When a (001)-oriented surface of tantalum diarsenide (No. 12) (13.5 Å film) is calculated with DFT (PBEsol), the γ_surf is 2.07 J/m^2.

We ran DFT (PBE) on a (010)-oriented surface of NbWMo2 (No. 35) (6.8 Å film) and found that its DOS within ~0.2 eV of EF is 1.016 states/eV per atom.

When a nanosheet of In2SeS (No. 160) (2 layers) is calculated with DFT (PBE) (remark: doubtful), the EA is 4.88 eV.

We ran GW (G₀W₀@PBE) on wurtzite aluminium nitride and found that its calculated band gap is 5.62 eV. Experiment gives it a band gap of 6.2 eV (wurtzite, 300 K, direct).

When a (101)-oriented film of AgAu (about 10 Å thick ({111} on the underlying cubic axes), with Fe for the outermost Ag) is calculated with DFT (PBE), the DOS within ~0.2 eV of EF is 0.818 states/eV per atom, the degree of spin polarisation around EF is -63.15 % and the largest local magnetic moment (spin contribution) is 3.230 μ_B.

We ran DFT (PBE) on La at the Sr position (La_Sr) in cubic strontium ferrate(IV) (14.3% La) and found that its length of lattice vector a is 3.853 Å, its average distance from the impurity site to the 12 nearest atoms is 2.679 Å and its relative change in volume per atom is 0.053 %.

We ran DFT (PBE) on Si4Ge3C (No. 215) and found that its vL (polycrystal) is 6.813 km s⁻¹, its transverse elastic wave velocity in the polycrystal is 4.118 km s⁻¹ and its θD^el is 513.1 K.

When a nanosheet of ScNbSe4 (No. 10) (1 layer) is calculated with PBE+D3(BJ), the cleavage energy Ecl is 0.53 J/m^2.

We ran r2SCAN meta-GGA on Al2In2BP5 (No. 8) and found that its calculated density is 3.675 g/cm^3, its average nearest-neighbour interatomic distance is 2.254 Å, its length of lattice vector a is 12.75 Å, its lattice constant b is 3.825 Å, its c-axis length is 9.464 Å and its conventional unit cell angle β is 118.4 °.

We ran DFT (PBE) on a (010)-oriented surface of MgZnO2 (No. 8) (4.9 Å film) (remark: doubtful: it includes the strain energy of another functional's geometry) and found that its γ_surf is 1.18 J/m^2.

When Al2GaB3N6 (Cm) is calculated with DFT (PBEsol), the average high-frequency dielectric constant is 5.074 and the directionally averaged long-wavelength refractive index is 2.252.

When a (100)-oriented surface of Pb4SnSe5 (No. 139) (8.6 Å film) is calculated with DFT (PBE), the valence band maximum below the vacuum level is 4.33 eV.

When a (100)-oriented surface of rock-salt germanium(II) telluride (6.0 Å film) is calculated with DFT (PBEsol), the γ_surf is 0.19 J/m^2.

We ran PET-MAD-S 1.6+D3(BJ) (machine-learned potential) on Hf3SnZr4S16 (No. 12) and found that its enthalpy of formation is -1.72 eV/atom.

When a neutral Pb-on-Se antisite (Pb_Se) in rock-salt lead monoselenide (No. 225) (32-atom cell) is calculated with DFT-LDA (remark: doubtful: the k-points may have missed a band edge, or a crossing of bands), the calculated width of the largest electronic gap close to EF is 0.230 eV. In the lab, undoped PbSe (Fm-3m) shows a band gap of 0.26 eV (295 K, optical absorption edge).

When a (010)-oriented surface of SnGe2N4 (No. 11) (8.0 Å film) is calculated with SCAN, the calculated Eg (direct) is 0.426 eV.

We ran DFT (PBEsol) on Ta2AsP (No. 44) and found that its enthalpy of formation is -0.81 eV/atom.

When a nanosheet of MoReS4 (No. 51) (2 layers) is calculated with PBE+D3(BJ), the average nearest-neighbour interatomic distance is 2.389 Å, the out-of-plane distance between the outermost atoms is 9.346 Å and the average spacing between neighboring layers is 6.050 Å.

When Si at the Ge position (Si_Ge) in LaCu2Ge2 (No. 139) (25% Si) is calculated with DFT (PBE), the DOS within ~0.4 eV of EF is 0.289 states/eV per atom.

When the neutral In self-interstitial (In_i) in InAlO3 (No. 194) (30-atom cell) is calculated with DFT (PBEsol), the total spin moment ms of the cell is 0.938 μ_B and the largest local magnetic moment (spin contribution) is 0.088 μ_B.

We ran DFT (PBE) on Ga substituting for Al in IrCoAl2 (P4/mmm) (25% Ga) and found that its degree of spin polarisation around EF is 13.66 %, its total spin moment ms of the cell is 0.470 μ_B and its largest local magnetic moment (spin contribution) is 0.301 μ_B.

We ran rev-vdW-DF2 on Hf2VS3Te3 (No. 8) (remark: doubtful) and found that its volume per atom is 24.0 Å³/atom.

We ran DFT-LDA on a substitutional Cd dopant (Cd_In) in bct indium metal (1 in 27) and found that its DOS within ~0.4 eV of EF is 0.443 states/eV per atom.

We ran r2SCAN meta-GGA on the (0001) surface of Mn3Fe4 (R-3m) (5.6 Å film) and found that its magnetization M is 3.12 Bohr magnetons per atom.